formula, space group, case, experiment, functional, result
NaOsO3, Pnma, -, -, vdW-DF-cx, energy of formation -1.34 eV per atom
scheelite-type NaIO4, -, -, -, "r2SCAN, corrected for spin-orbit coupling", computed band gap 2.66 eV
CoGa3, P42/mnm, -, "a = 6.23, c = 6.431 Å", B3LYP, lattice constant a 6.278 Å; lattice constant c 6.532 Å
zero-dimensional perovskite Cs4PbBr6, R-3c, -, "a = 13.73, c = 17.32 Å (trigonal, hexagonal setting, powder X-ray diffraction)", revTPSS, lattice constant a 13.939 Å; lattice constant c 17.480 Å
zinc-blende AlP, F-43m, -, -, PBE0, isotropic shear modulus 51.3 GPa; isotropic Young's modulus 130 GPa; isotropic Poisson's ratio 0.262; elastic constant C11 138 GPa; elastic constant C12 67.4 GPa; elastic constant C13 67.4 GPa
cervantite (SbO2), -, -, "a = 5.444, b = 4.809, c = 11.769 Å (cervantite (orthorhombic), 300 K, powder XRD full-profile refinement, on the paper's own axes)", GGA-PBEsol, lattice constant a 5.477 Å; lattice constant b 4.843 Å; lattice constant c 11.805 Å
KAsSe2, Cc, geometry from r2SCAN plus rVV10 nonlocal correlation, -, B3LYP, computed least direct gap 2.78 eV
chalcopyrite LiInTe2, -, geometry from r2SCAN plus rVV10 nonlocal correlation, "band gap = 1.5 eV (tetragonal, direct)", evGW0, computed band gap 2.86 eV